When K3CeHo2S6 in C2/m is calculated with HSE06 (remark: 4f levels left out), the calculated band gap is 2.94 eV.
When Pb5(PO4)3Br in P63/m is calculated with r2SCAN, the calculated band gap is 3.71 eV.
We ran HSE06 on Tl2ZnSnF6 in R-3 and found that its calculated band gap is 3.70 eV.
We ran HSE06 on K2CeUO6 in Fm-3m and found that its calculated band gap is 3.81 eV.
When La2Rh3InAs4 in P-4m2 is calculated with r2SCAN, the calculated band gap is 0.00 eV.
When Dy3CuGeS7 in P6_3 is calculated with HSE06 (remark: 4f levels left out), the calculated band gap is 2.85 eV.
We ran HSE06 on TlBi3O4Cl2 in Amm2 and found that its calculated band gap is 2.40 eV.
We ran r2SCAN on MoNiRhPt in I-4m2 and found that its calculated band gap is 0.00 eV.
When Ce2U2O7 in Fd-3m is calculated with HSE06, the calculated band gap is 0.64 eV.
When LaPd2Sn3 in Pbcm is calculated with r2SCAN, the calculated band gap is 0.00 eV.
When Sc2NiAs2 in P63/mmc is calculated with HSE06, the calculated band gap is 0.00 eV.
When AgPbOBr in P4/nmm is calculated with HSE06, the calculated band gap is 1.19 eV.
We ran r2SCAN on Ce(IO3)2F2 in Pna21 and found that its calculated band gap is 1.59 eV.
We ran HSE06 on LiSrBiS3 in P2_1/m and found that its calculated band gap is 2.54 eV.
When RuHCl5 in C2/c is calculated with HSE06, the calculated band gap is 1.91 eV.
When Li2PuMo2O10 in P-1 is calculated with r2SCAN+U, the calculated band gap is 2.19 eV.
When LiAg(BF4)2 in P-3m1 is calculated with HSE06, the calculated band gap is 6.28 eV.
When C5H4MgN2O5 in P2_1 is calculated with HSE06, the calculated band gap is 4.61 eV.
We ran r2SCAN on TaV2Rh in Ama2 and found that its calculated band gap is 0.00 eV.
We ran r2SCAN on cubic NaTaO3 in Pm-3m and found that its calculated band gap is 2.81 eV. Experimentally, NaTaO3 (orthorhombic perovskite, Pnma) has a band gap of 4.0 eV.
We ran r2SCAN on Ba4GeP in P4/mmm and found that its calculated band gap is 0.00 eV.
We ran r2SCAN on ZrRuAl in Cmcm and found that its calculated band gap is 0.00 eV.
When CaGa2SnO6 in R3 is calculated with HSE06, the calculated band gap is 3.89 eV.
We ran HSE06 on LiPb2CeS4 in P2/m and found that its calculated band gap is 2.20 eV.
We ran HSE06 on C15H13ClN4O4 in P-1 and found that its calculated band gap is 3.64 eV.
When LaPt3As in I4mm is calculated with r2SCAN, the calculated band gap is 0.00 eV.
When SrLa2Co3O9 in P-1 is calculated with HSE06, the calculated band gap is 1.49 eV.
We ran r2SCAN on Sm2SiO4Se in Pbcm (remark: 4f levels left out) and found that its calculated band gap is 3.13 eV.
When CaVSi4O10 in P4/ncc is calculated with r2SCAN+U, the calculated band gap is 2.06 eV.
When C7H5BrO3 in P-1 is calculated with HSE06, the calculated band gap is 3.61 eV.
When Ag2Nb4O11 in R-3c is calculated with HSE06, the calculated band gap is 3.58 eV. Experimentally, Ag2Nb4O11 (R3c) has a band gap of 3.1 eV.
When inverse spinel Zn2SnO4 in Imma is calculated with HSE06, the calculated band gap is 2.82 eV.